Calculated properties

[DFT-r2SCAN] Sc4MgB4ON2 (P-3m1), spin-orbit: if heavy: phonon-limited resistivity at 300 K along the best direction = 16.99 μΩ cm, ratio of the highest to the lowest resistivity by direction = 407.85, phonon-limited resistivity at 77 K by Ziman's formula in r2SCAN, with any correction for spin-orbit coupling = 0.84 μΩ cm, rise of the phonon-limited resistivity with temperature at 300 K in r2SCAN, with any correction for spin-orbit coupling = 0.518 % per K, Drude lifetime of the electrons at 300 K in r2SCAN, with any correction for spin-orbit coupling = 18.9 fs, plasma energy in r2SCAN, with any correction for spin-orbit coupling = 3.19 eV
[DFT-r2SCAN] Hf5N4 (P-3m1): shear modulus = 151 GPa, Young's modulus = 376 GPa
[r²SCAN+rVV10] Bi2As (Imma): energy of formation = 0.10 eV per atom
[DFT-r2SCAN] BaSr3In6Ga2Ge15 (R3), (10-11) slab (remark: may be polar): surface energy = 0.69 J/m²
[DFT-HSE06] Mg7Ge2Bi2 (P-4m2): computed band gap = 0.82 eV
[TASK] BaAu2O2 (I4/mmm): computed excess of the least direct gap over the band gap in TASK = 0.27 eV
[r²SCANh] Cs7Lu3Ga4HfO16 (P-4): volume = 20.7 Å³ per atom
[DFT-HSE06] Pb3HfO8 (C2/m): energy of formation = -1.44 eV per atom
[DFT-r2SCAN] UAu2Sn (I4/mmm): volume = 22.2 Å³ per atom [lab value: UAu2Sn (Fm-3m): volume = 21.10 Å³/atom (diffraction)]
[rev-vdW-DF2] InHfS2 (P63/mmc): density = 6.81 g/cm³, energy above competing phases = 67 meV/atom, states at Fermi level = 0.57 per eV per atom
[DFT-r2SCAN] Sr21La6O26 (Imm2): computed band gap = 0.00 eV
[r²SCAN+rVV10] PbPoS3 (R3c): volume = 28.2 Å³ per atom